revPBE+D3(BJ)-ATM gives trigonal ordered Sc0.5In0.5N (P3m1) (-3% biaxial strain in the (0001) plane) a minimum optical phonon frequency ω_min at the Γ point (imaginary modes negative) of 101.3 cm⁻¹ and an average ε∞ of 6.646.
DFT (PBEsol) predicts that monoclinic ordered Si0.75Ge0.25O2 (C2) has a CBM effective mass of 0.59 m₀.
SevenNet-l3i5 (machine-learned potential) gives orthorhombic In3PAs2 (Imm2) a mean atomic volume of 28.6 A^3/atom.
PET-MAD-S 1.6 (machine-learned potential) gives tetragonal YSc2N3 (P4/mmm) a formation energy per atom of -2.08 eV atom⁻¹.
SevenNet-l3i5+D3(BJ) (machine-learned potential) predicts that hexagonal YAlN2 (P-6m2) has a minimum optical phonon frequency ω_min at the Γ point (imaginary modes negative) of -382.9 cm⁻¹.
DFT (PBE) predicts that HfGeSi4P8 (I-4) has a N(E) within ~0.4 eV of EF of 0.247 states/eV per atom.
TPSS gives monoclinic W2NbCN2 (Pm) a calculated bandgap energy of 0.00 eV.
DFT (PBEsol) predicts that beta-quartz silicon(IV) oxide has a mean atomic volume of 13.8 A^3/atom. Experimentally, SiO2 (P6222) has a volume of 13.23 Å³/atom (diffraction).
optB88-vdW gives orthorhombic LaBi2 (Cmce) (remark: doubtful: it includes the strain energy of another functional's geometry) a formation energy per atom of -0.69 eV atom⁻¹.
RPBE predicts that cubic PbRuO3 (Pm-3m) (at 5 GPa) has a DOS at the Fermi level of 0.490 states/eV per atom, a DOS spin polarization near EF of -10.34 % and a maximum spin magnetic moment on a single atom of 1.115 μB.
DFT (PBE) gives orthorhombic PtCoNiSi6 (Imm2) a mean atomic volume of 14.1 A^3/atom.
AM05 predicts that hexagonal Zr10Al3Sb3 (P-62m) has a N(E) within ~0.4 eV of EF of 0.641 states/eV per atom.
SCAN gives Cd3SSeTe (P3m1) (remark: doubtful: the gap is so narrow that the bands may be inverted) a CBM effective mass of 0.08 m₀.
PET-MAD-S 1.6 (machine-learned potential) predicts that CdZnTe2 (P-4m2) (-1.6% uniaxial strain along [001]) has an E_strain of 0.816 meV per atom and a uniaxial stress σ (positive in tension) of -0.507 GPa.
DFT (PBE) gives hexagonal CoCu (P-6m2) a N(E) within ~0.2 eV of EF of 0.976 states/eV per atom, an avg. Fermi velocity vF of 3.293 10⁵ m/s, a DOS spin polarization near EF of -66.21 % and a maximum spin magnetic moment on a single atom of 1.693 μB.
r2SCAN meta-GGA gives cubic elemental antimony (Sb) (Fm-3m) a mean atomic volume of 27.2 A^3/atom. Measurements on it find a volume of 24.49 Å³/atom (diffraction).
DFT (PBE) gives orthorhombic AlB5P6 (Amm2) (at 4 GPa) a N(E) within ~0.4 eV of EF of 0.100 states/eV per atom.
DFT-LDA predicts that monoclinic ZrSi7C5Ge3 (Pm) has a mean atomic volume of 13.3 A^3/atom.
DFT (PBE) gives tetragonal ZrCrN2 (P4/mmm) (on the lattice of ZrTiN2) a free-carrier plasma energy in the c direction of 5.431 eV, an orientation-averaged ρλ product of 9.800 10⁻¹⁶ Ω m², a ρ0λ within the basal plane of 9.499 10⁻¹⁶ Ω m² and a (ρλ)_c of 10.46 10⁻¹⁶ Ω m².
MACE-MPA-0 (machine-learned potential) gives tetragonal RbCaInP2 (P-4m2) (+1.2% biaxial strain in the (001) plane) a mean atomic volume of 34.9 A^3/atom.
r2SCAN meta-GGA predicts that CSi2O6 (C222) (remark: doubtful: it includes the strain energy of another functional's geometry) has a formation energy per atom of -2.17 eV atom⁻¹.
vdW-DF2 gives a two-dimensional crystal of niobium(IV) selenide (NbSe2) (remark: without LO-TO splitting) a highest Γ-point phonon frequency of 258 cm⁻¹.
DFT-LDA predicts that trigonal ordered Si0.5Ge0.5 (P3m1) has a formation energy per atom of 0.02 eV atom⁻¹.
DFT (PBEsol) gives Ga2B3N3As2 (Cm) (at 4 GPa) a mean atomic volume of 10.8 A^3/atom.
DFT (PBE) gives cubic VGe3 (Pm-3n) (on the lattice of NbGe3) a N(E) within ~0.2 eV of EF of 0.612 states/eV per atom, a DOS spin polarization near EF of -2.63 % and a maximum spin magnetic moment on a single atom of 1.712 μB.
PET-OMat-S (machine-learned potential) predicts that cubic ruthenium ditelluride (RuTe2) (Pa-3) (+1% biaxial strain in the (001) plane) (remark: without LO-TO splitting) has a highest Γ-point phonon frequency of 216 cm⁻¹. As measured, unstrained RuTe2 (Pa-3) has a highest zone-centre phonon of 247 cm⁻¹ (single crystal, 80 K, far-infrared reflectance peak).
DFT-LDA gives hexagonal Ag3Sb (P-6m2) a N(E) within ~0.2 eV of EF of 0.344 states/eV per atom and an avg. Fermi velocity vF of 9.734 10⁵ m/s.
DFT (PBEsol) gives orthorhombic HfGeSi2O8 (Cmm2) a minimum optical phonon frequency ω_min at the Γ point (imaginary modes negative) of 63.47 cm⁻¹.
DFT (PBEsol) gives monoclinic ordered NiSi0.25Ge0.75 (Pm) (+2.4% shear strain between [001] and [010]) a calculated bandgap energy of 0.00 eV.
DFT (PBEsol) gives rhombohedral MgNi3O4 (R-3m) (at 3 GPa) a mean atomic volume of 8.7 A^3/atom.
HSE06@PBE gives Na2TaNbO6 (Fm-3m) a calculated bandgap energy of 3.75 eV.
DFT (PBEsol) predicts that tetragonal PbBiScTe4 (I-4m2) has a formation energy per atom of -0.46 eV atom⁻¹.